Calculated properties

TiSi2C3 (I-4m2), +3% biaxial strain in the (001) plane, other dimensions held | HSEsol | computed band gap 1.71 eV
HfNi2Sn (Fm-3m, cubic), at the lattice parameters of TiNi2Sn | r2SCAN+rVV10 | computed band gap 0.00 eV; vs observed: unstrained HfNi2Sn (Heusler, Fm-3m): band gap 0 eV (a metal, no gap)
SrBi2O6 (P-31m, trigonal) | PBE0@PBE | computed band gap 3.46 eV; vs observed: optical gap 2.0 eV (diffuse reflectance)
wurtzite LiI | PBE0 | computed band gap 6.15 eV; vs observed: LiI (P63mc): optical gap 6.12 eV (film, exciton spectrum)
rock salt CaS (Fm-3m, cubic), uniaxial [001] strain of +1% | GW (G0W0 from PBE) | computed band gap 4.10 eV; vs observed: unstrained CaS (Fm-3m): band gap 4.5 eV
KF (Fm-3m), at 10 GPa | HSE06 | computed band gap 9.52 eV; vs observed: KF (Fm-3m) at ambient pressure: band gap 10.8 eV
alpha-Ta, under an applied pressure of 12 GPa | PBEsol | computed band gap 0.00 eV; vs observed: Ta (Im-3m) at ambient pressure: band gap 0 eV (a metal, no gap)
vacancy-ordered double perovskite Cs2PtCl6 | SCAN | computed band gap 2.41 eV; vs observed: optical gap 2.16 eV (powder)